DFT results

Formula & Space group & Theory & Result & measured \\
\hline
chalcopyrite AgGaSe$_{2}$ & - & LDA & volume per atom 23.6 Å^3/atom & volume 24.42 Å³/atom (diffraction) \\
monoclinic ordered In$_{0.5}$GaAl$_{0.5}$NAs & Cm & r2SCAN & theoretical band gap 0.00 eV & - \\